Simulation summary

rhombohedral ordered ScIn<sub>0.5</sub>Ga<sub>0.5</sub>O<sub>3</sub> [R3], under biaxial strain of +2% in the (11-20) plane by DFT-PBEsol → unit-cell edge length c 14.26 Å, theoretical density 5.325 g/cm3, mean nearest-neighbour distance 2.020 Å, shortest O–neighbor distance in the first coordination shell 1.953 Å, largest O–ligand distance in the first coordination shell 2.295 Å, ε<sub>⊥</sub> (normal to the (11-20) plane) -1.788 %
La7Co3 [P63mc] by DFT-PBE → formation enthalpy -0.1 eV/atom
tetragonal Cs<sub>2</sub>LiBiCl<sub>6</sub> [P4/mmm] by DFT-PBE → CBM effective mass 0.24 m₀
HfPtS2Se2 [P2/m] by PBE+D3(BJ) → orientationally averaged effective hole mass (harmonic average) 0.510 m₀
Li4NbO4 [I4/m], +2% biaxial strain in the (001) plane by DFT-PBE → theoretical E<sub>g</sub> 0.0 eV
monoclinic Pt<sub>3</sub>Ge [C2/m], pressure: 12 GPa by DFT-PBEsol → volume per atom 14 Å³ per atom
CsCaH3 [Pm-3m], +2% biaxial strain in the (111) plane by DFT-PBEsol → volume per atom 19 Å³ per atom
monoclinic ordered W<sub>0.5</sub>Mo<sub>0.5</sub>S<sub>2</sub> [Pm], +2.25% biaxial strain in (001), no Poisson relaxation by GW (G0W0 from PBEsol) → theoretical E<sub>g</sub> 1.1 eV [experiment: unstrained W0.5Mo0.5S2 (alloy, P63/mmc): band gap 1.4 eV (photoluminescence at ambient conditions)]